Computed values

With rev-vdW-DF2, we obtain for PtP2SnSe6 (space group #5) (+0.5% uniaxial strain along [001]) a mean electron effective mass of 0.53 m_e.
With rev-vdW-DF2, we obtain for CrPS4 (space group C2/m) (-2.25% biaxial strain in the (001) plane) (remark: doubtful) a mean electron effective mass of 1.21 m_e.
Calculations on BeBrCl (space group #46) (-2% uniaxial strain along [001]) with GLLB-SC yield a mean electron effective mass of 0.56 m_e.
With LDA, we obtain for lonsdaleite (C) (space group P63/mmc) a mean electron effective mass of 0.37 m_e. As measured, C (diamond, Fd-3m) has an electron mass of 0.386 m_e (single crystal, conductivity, time-resolved cyclotron resonance).
With PBE, we obtain for AlSb (space group #216) (remark: doubtful) a mean electron effective mass of 0.17 m_e. Measurements on it find an electron mass of 0.3 m_e (approximate).
With GLLB-SC, we obtain for Al2PSb (space group #160) (-2% uniaxial strain along [0001]) (remark: doubtful) a mean electron effective mass of 0.20 m_e.
With r2SCAN, we obtain for 1T-HfSe2 a mean electron effective mass of 0.49 m_e.
Calculations on SnSi3O8 (space group C2/m) (+1.5% shear strain between [100] and [010]) with LDA yield a mean electron effective mass of 0.35 m_e.
Calculations on clinopyroxene CaMgSi2O6 (-1% biaxial strain in the (001) plane) with LDA yield a mean electron effective mass of 0.45 m_e.
Calculations on KCr3O8 (space group #12) (+2% uniaxial strain along [001]) with PBE yield a mean electron effective mass of 1.13 m_e.
Calculations on an isolated sheet of GeSe with WC (remark: doubtful) yield a mean electron effective mass of 0.20 m_e.
With r2SCAN, we obtain for KLuS2 (space group R-3m) (at 0.5 GPa) a mean electron effective mass of 0.51 m_e.
Calculations on In3Se2S (space group #8) with LDA yield a mean electron effective mass of 0.07 m_e.
Calculations on LaAlO3 (space group #156) with PBE yield a mean electron effective mass of 0.37 m_e.
With LAK, we obtain for SiCO4 (space group #9) a mean electron effective mass of 0.53 m_e.
Calculations on BaSrTi2O6 (space group #123) (at 6 GPa) with PBEsol+U yield a mean electron effective mass of 0.59 m_e.
With AM05, we obtain for CdZrO3 (space group R3c) (-0.5% biaxial strain in the (10-10) plane) a mean electron effective mass of 0.42 m_e.
Calculations on Na2TaO3 (space group C2/m) with PBEsol yield a mean electron effective mass of 2.04 m_e.
Calculations on HgZn5S4Se2 (space group #8) with PBE yield a mean electron effective mass of 0.12 m_e.
Calculations on rutile TiO2 (space group #136) (-0.8% uniaxial strain along [001]) with PBE+D3(BJ)-ATM (remark: doubtful) yield a mean electron effective mass of 0.84 m_e. In experiments on unstrained TiO2 (anatase, I41/amd), the electron mass is 1 m_e (smallest effective mass, slightly oxygen-deficient).
Calculations on NbAsO5 (space group P4/nmm) with PBE yield a mean electron effective mass of 0.50 m_e.
With PBEsol, we obtain for LiScO2 (space group #141) a mean electron effective mass of 0.68 m_e.
Calculations on Y3ScO6 (space group #146) with PBE yield a mean electron effective mass of 1.28 m_e.
Calculations on InGaP2 (space group #156) with PBE yield a mean electron effective mass of 0.06 m_e. Experimentally, InGaP2 (alloy, F-43m) has an electron mass of 0.092 m_e (film, optically detected cyclotron resonance).
With PBE+D3(BJ), we obtain for W3MoS8 (space group #44) (+1% biaxial strain in the (010) plane) (remark: doubtful) a mean electron effective mass of 0.57 m_e.
Calculations on BaGa2ZrO6 (space group #123) (on the lattice of BaAl2ZrO6) with r2SCAN yield a mean electron effective mass of 0.63 m_e.
With r2SCAN, we obtain for Ga6AsSb5 (space group Cm) (remark: doubtful: the gap is so narrow that the bands may be inverted) a mean electron effective mass of 0.02 m_e.
With RPBE+D3, we obtain for GaSbCl3I3 (space group #143) a mean electron effective mass of 0.83 m_e.
Calculations on BN (space group P63/mmc) with optB88-vdW yield a mean electron effective mass of 0.50 m_e.
Calculations on As2STe2 (space group #160) with LDA (remark: doubtful: the gap is so narrow that the bands may be inverted) yield a mean electron effective mass of 0.08 m_e.
Calculations on KInBrI (space group #160) (at 1.5 GPa) with PBE yield a mean electron effective mass of 0.40 m_e.
Calculations on GeSc4Te7 (space group P-3m1) (-0.8% biaxial strain in the (0001) plane) with LAK yield a mean electron effective mass of 0.63 m_e.